Calculated properties

AlCdF6Na (Pnma); DFT-r2SCAN; root-mean-square displacement of sodium atoms along a at 298 K: 0.136 Å; root mean square displacement (RMSD) of Na along the crystallographic b axis at 298 K: 0.128 Å; u_rms,∥c(Na, 298 K): 0.124 Å; root-mean-square displacement of cadmium atoms along a at 298 K: 0.092 Å; root mean square displacement (RMSD) of Cd along the crystallographic b axis at 298 K: 0.083 Å; u_rms,∥c(Cd, 298 K): 0.105 Å
W3Mo (Fm-3m); DFT-r2SCAN; highest lattice vibrational frequency: 250 cm⁻¹; ⟨ω_ph⟩: 174 cm⁻¹; Debye temperature from the mean lattice vibrational frequency: 334 K; largest phonon DOS gap: 22 cm⁻¹; ZPE: 32.4 meV/atom; specific heat at constant volume at 298 K: 0.145 kJ/(kg K)
ordered Cd0.25Zn0.75O (Pmn2_1); DFT-r2SCAN; computed band gap of the nonpolar reference structure: 1.00 eV
Ba2MgZrS5 (Cmc21); r²SCAN+rVV10; root-mean-square displacement of zirconium atoms along a at 298 K: 0.102 Å; root mean square displacement (RMSD) of Zr along the crystallographic b axis at 298 K: 0.090 Å; u_rms,∥c(Zr, 298 K): 0.105 Å; root-mean-square displacement of sulfur atoms along a at 298 K: 0.094 Å; root mean square displacement (RMSD) of S along the crystallographic b axis at 298 K: 0.098 Å; u_rms,∥c(S, 298 K): 0.102 Å
SrNb2O4 (Pbcm), at 600 K; DFT-r2SCAN; percentage ratio of third-order to harmonic forces under classical thermal sampling: 15; percentage contribution of four-phonon processes to the scattering of heat-carrying phonons: 6; percentage contribution of tunneling to thermal conductivity: 4
Br4Cs2O2U (P2_1/c); r²SCAN + spin-orbit coupling (remark: The holes are so heavy that they may hop rather than move in bands, which the calculation assumes); intrinsic carrier density at 900 K: 1.7e+16 cm^-3
HgTe (F-43m); r²SCAN+rVV10 (remark: without LO-TO splitting); highest optical phonon frequency at Γ: 106 cm⁻¹; vs measured: HgTe (zinc blende, F-43m): highest zone-centre phonon 116 cm⁻¹ (film, 1.5 K, resonant Raman scattering)
pyrite-type RuS2; DFT-r2SCAN; average phonon frequency of the Ru atoms: 221 cm⁻¹; average phonon frequency of the S atoms: 348 cm⁻¹
HfAg (P4/nmm); PBEsol + spin-orbit coupling; electrical resistivity along the a axis at 300 K: 14 micro-ohm cm; resistivity ρ_c at T = 300 K: 19 micro-ohm cm
A15 GaMo3 (Pm-3n); DFT-r2SCAN; plasma frequency: 4.3 eV; root mean square electron velocity on the Fermi surface: 0.49 ×10⁶ m/s; Fermi-level density of states g(E_F) summed over spin: 0.45 per eV per atom; electron-phonon coupling strength: 0.42; λ_tr: 0.43; energy below which phonons contribute 50% of the transport coupling constant λ_tr: 23 meV
CsNaTe (P4/nmm), holes; HSE06 + spin-orbit coupling; absolute Seebeck coefficient S(T = 300 K) at doping level N = 1e+18 cm⁻³: 486 μV/K; absolute Seebeck coefficient S(T = 300 K) at doping level N = 1e+19 cm⁻³: 291 μV/K; absolute Seebeck coefficient S(T = 300 K) at doping level N = 1e+20 cm⁻³: 116 μV/K; absolute Seebeck coefficient S(T = 300 K) at doping level N = 1e+21 cm⁻³: 40 μV/K
argyrodite ClLi6O5P, holes; HSE06 + spin-orbit coupling (remark: The holes are so heavy that they may hop rather than move in bands, which the calculation assumes); maximum S²σ/τ at 300 K: 3.4 ×10¹⁰ W/(m K² s); maximum S²σ/τ at 600 K: 3.7 ×10¹⁰ W/(m K² s); maximum S²σ/τ at 900 K: 4.2 ×10¹⁰ W/(m K² s)
AgInSSe (Cc), negative charge carriers (e⁻); HSE06 + spin-orbit coupling; absolute Seebeck coefficient S(T = 600 K) at doping level N = 1e+18 cm⁻³: -331 μV/K; absolute Seebeck coefficient S(T = 600 K) at doping level N = 1e+19 cm⁻³: -153 μV/K; absolute Seebeck coefficient S(T = 600 K) at doping level N = 1e+20 cm⁻³: -48 μV/K
F4Mn3O2 (P4_2/mnm), temperature: 300 K; r²SCAN+U; percentage ratio of third-order to harmonic forces under classical thermal sampling: 18; percentage contribution of four-phonon processes to the scattering of heat-carrying phonons: 8; percentage contribution of tunneling to thermal conductivity: 7
B2FO4Sb (P3_2), temperature: 300 K; DFT-r2SCAN; percentage ratio of third-order to harmonic forces under classical thermal sampling: 11; percentage contribution of four-phonon processes to the scattering of heat-carrying phonons: 14; percentage contribution of tunneling to thermal conductivity: 13
Ruddlesden-Popper Ba2SnO4 (I4/mmm); DFT-r2SCAN; one-dimensional root-mean-square displacement of oxygen at 0 K: 6.2 pm; one-dimensional root-mean-square displacement of oxygen at 300 K: 9.6 pm; one-dimensional root-mean-square displacement of tin at 0 K: 2.9 pm; one-dimensional root-mean-square displacement of tin at 300 K: 5.8 pm; one-dimensional root-mean-square displacement of barium at 0 K: 3.6 pm; one-dimensional root-mean-square displacement of barium at 300 K: 8.1 pm
O12Sc6Ta (R-3); DFT-r2SCAN; percent change in lattice parameter a per 1% change in volume: 0.36; relative change in cell parameter c (%) for a relative volume change of 1%: 0.29
InMg2N4P (Pmn2_1), temperature: 300 K; DFT-r2SCAN; percentage ratio of third-order to harmonic forces under classical thermal sampling: 13; percentage contribution of four-phonon processes to the scattering of heat-carrying phonons: 2; percentage contribution of tunneling to thermal conductivity: 1
AlO3V (Pnma); r²SCAN+U and HSE06; wavenumber ν̃ of the most intense IR line: 504 cm⁻¹; infrared intensity I_IR of the strongest IR-active phonon: 846 km/mol; total IR intensity: 4511 km/mol; ω_LO,max: 834 cm⁻¹
O4RuTi (Cmmm); DFT-r2SCAN; V/N: 11 A^3/atom
Mo2O11Ta2 (R-3m), holes; HSE06 + spin-orbit coupling; absolute Seebeck coefficient S(T = 600 K) at doping level N = 1e+18 cm⁻³: 826 μV/K; absolute Seebeck coefficient S(T = 600 K) at doping level N = 1e+19 cm⁻³: 628 μV/K; absolute Seebeck coefficient S(T = 600 K) at doping level N = 1e+20 cm⁻³: 430 μV/K; absolute Seebeck coefficient S(T = 600 K) at doping level N = 1e+21 cm⁻³: 231 μV/K
InP3Sr3 (Pnma); r²SCAN and r²SCAN+rVV10; ε_s: 16
La4N2STe2 (C2/m); r²SCAN and r²SCAN+rVV10; ω_LO,max: 576 cm⁻¹
CoMnSiTi (F-43m), temperature: 600 K; DFT-r2SCAN; frequency ω at which the normalized cumulative κ_L reaches 50%: 197 cm⁻¹; frequency ω at which the normalized cumulative κ_L reaches 90%: 306 cm⁻¹
BaAu2SiS4 (I222), at 600 K; r²SCAN+rVV10; frequency ω at which the normalized cumulative κ_L reaches 50%: 31 cm⁻¹; frequency ω at which the normalized cumulative κ_L reaches 90%: 74 cm⁻¹
FeO6Y3 (Cmc2_1); r²SCAN+U (remark: without LO-TO splitting); highest optical phonon frequency at Γ: 668 cm⁻¹
GaSeSi (R-3m); r²SCAN+rVV10; dν/dP of the highest-wavenumber mode: 6.8 cm-1/GPa; mode Grüneisen parameter of the highest-frequency phonon: 0.46; lowest mode gamma of vibrations at 50 cm-1 or higher: -0.4; K: 35 GPa
La2Rh7 (R-3m), Rh 3d core level, reference: rhodium, in space group 225; DFT-r2SCAN; binding energy relative to the Fermi level: 306.61 eV; BE shift: -0.59 eV; initial-state contribution to the core-level shift: -0.68 eV; final-state screening contribution to the chemical shift: 0.09 eV
As4Be2GeSi (I-4); DFT-r2SCAN (remark: signs depend on the cell's orientation); ionic contribution to the Pockels coefficient r63: 0.25 pm/V; ionic contribution to the Pockels coefficient r41: 0.40 pm/V; ionic contribution to the Pockels coefficient r13: -0.07 pm/V; ionic contribution to the Pockels coefficient r51: -0.02 pm/V
CdGa4P4S (R3m), holes; HSE06 + spin-orbit coupling; absolute Seebeck coefficient S(T = 300 K) at doping level N = 1e+18 cm⁻³: 469 μV/K; absolute Seebeck coefficient S(T = 300 K) at doping level N = 1e+19 cm⁻³: 280 μV/K; absolute Seebeck coefficient S(T = 300 K) at doping level N = 1e+20 cm⁻³: 126 μV/K; absolute Seebeck coefficient S(T = 300 K) at doping level N = 1e+21 cm⁻³: 38 μV/K
O2Ta (I4_1/a), negative charge carriers (e⁻); HSE06 + spin-orbit coupling; absolute Seebeck coefficient S(T = 600 K) at doping level N = 1e+18 cm⁻³: -747 μV/K; absolute Seebeck coefficient S(T = 600 K) at doping level N = 1e+19 cm⁻³: -549 μV/K; absolute Seebeck coefficient S(T = 600 K) at doping level N = 1e+20 cm⁻³: -352 μV/K; absolute Seebeck coefficient S(T = 600 K) at doping level N = 1e+21 cm⁻³: -168 μV/K
GeO5SnSr (C2/c), negative charge carriers (e⁻); HSE06 + spin-orbit coupling; absolute Seebeck coefficient S(T = 900 K) at doping level N = 1e+18 cm⁻³: -501 μV/K; absolute Seebeck coefficient S(T = 900 K) at doping level N = 1e+19 cm⁻³: -306 μV/K; absolute Seebeck coefficient S(T = 900 K) at doping level N = 1e+20 cm⁻³: -130 μV/K